Simulation summary

CrVO4-type GaPO4 (space group Cmcm); r²SCAN; calculated least direct gap 4.35 eV; vs experiment: GaPO4 (P3121): band gap = 7.1 eV
Al<sub>2</sub>Sr<sub>2</sub>Ge<sub>2</sub>Te (space group R-3m, no. 166); HSE; calculated least direct gap 0.27 eV; calculated band gap with spin-orbit coupling 0.00 eV
Al<sub>2</sub>ZnGeAs<sub>4</sub> (space group P-42m, no. 111); r²SCAN; calculated least direct gap 0.44 eV
Cs2NaGdH6 (space group Fm-3m); HSE; calculated least direct gap 3.69 eV
kesterite SnCdAg<sub>2</sub>S<sub>4</sub>; HSE; calculated least direct gap 1.47 eV; calculated band gap with spin-orbit coupling 1.46 eV
Sb<sub>2</sub>SeS<sub>2</sub> (space group Pnma, no. 62); HSE; calculated least direct gap 0.87 eV; calculated band gap with spin-orbit coupling 0.70 eV; vs experiment: Sb2SeS2 (alloy, Pnma): band gap = 1.42 eV (film, optical transmission)
HgCrO<sub>4</sub> (mercuric chromate) (space group Pmn2<sub>1</sub>, no. 31); HSE; calculated least direct gap 3.58 eV
In4SnTe4 (space group Pa-3); HSE; calculated least direct gap 1.37 eV